r2SCAN meta-GGA gives orthorhombic La₂WO₆ (space group Ccce) a theoretical min. direct gap of 3.72 eV.

In experiments on Ga2O3 (R-3c), the smallest direct gap is 5.3 eV (α (corundum)) and the density is 6.44 g/cm³ (corundum, calculated from unit cell). HSE06 hybrid DFT predicts that alpha-Ga2O3 (space group R-3c) has a theoretical min. direct gap of 4.89 eV, a theoretical density of 6.47 g/cm³ and a decomposition energy ΔE_d (compound minus competing phases) of 29 meV/atom.

HSE06 hybrid DFT predicts that rhombohedral Mg₄HgS₅ (space group R3m) has a theoretical min. direct gap of 2.28 eV, a theoretical density of 3.26 g/cm³ and a decomposition energy ΔE_d (compound minus competing phases) of 23 meV/atom.

Experimentally, B2O3 (Cmc21) has a density of 3.11 g/cm³ (B2O3-II). PBE0 gives boron oxide-II a theoretical min. direct gap of 11.65 eV and a theoretical density of 3.11 g/cm³.

HSE06 hybrid DFT gives monoclinic B₇O₂N₅F₂ (space group P2₁) a theoretical min. direct gap of 6.18 eV.

HSE06 hybrid DFT predicts that tetragonal KAl(CN₂)₂ (space group P4̄n2) has a theoretical min. direct gap of 4.93 eV.

HSE06 hybrid DFT gives LiZn2GaO4 (space group I-4) a theoretical min. direct gap of 3.61 eV, a theoretical band-gap energy (incl. SOC) of 3.61 eV, a theoretical density of 4.98 g/cm³ and a decomposition energy ΔE_d (compound minus competing phases) of 16 meV/atom.

HSE06 hybrid DFT gives trigonal BaTiN₂ (space group P3₁21) a theoretical min. direct gap of 2.48 eV.

HSE06 hybrid DFT gives rhombohedral TlBa₂TaO₆ (space group R3̄) a theoretical min. direct gap of 4.05 eV and a theoretical band-gap energy (incl. SOC) of 3.75 eV.

r2SCAN meta-GGA gives rhombohedral TiSnF₆ (space group R3̄) a theoretical min. direct gap of 2.77 eV.

HSE06 hybrid DFT predicts that orthorhombic CsNaLu₂Te₄ (space group Cmcm) has a theoretical min. direct gap of 2.14 eV and a theoretical band-gap energy (incl. SOC) of 1.53 eV.

r2SCAN meta-GGA gives K2ZnZrSe3S (space group Cm) a theoretical min. direct gap of 0.91 eV.

HSEsol gives rhombohedral ZnSi(BO₃)₂ (space group R3̄) a theoretical min. direct gap of 7.53 eV, a theoretical density of 4.36 g/cm³ and a decomposition energy ΔE_d (compound minus competing phases) of 98 meV/atom.

r²SCAN+rVV10 predicts that CsBi2CuSe4 (space group Cmc21) has a theoretical min. direct gap of 0.56 eV.

r2SCAN meta-GGA gives Cu2Au2O3 (space group I41/amd) a theoretical min. direct gap of 0.56 eV.

In experiments on V2O5 (Pmmn), the smallest direct gap is 2.3 eV (powder, diffuse reflectance). HSE06 hybrid DFT gives tetragonal V₂O₅ (vanadium pentoxide) (space group P4/nmm) a theoretical min. direct gap of 2.58 eV and a decomposition energy ΔE_d (compound minus competing phases) of 33 meV/atom.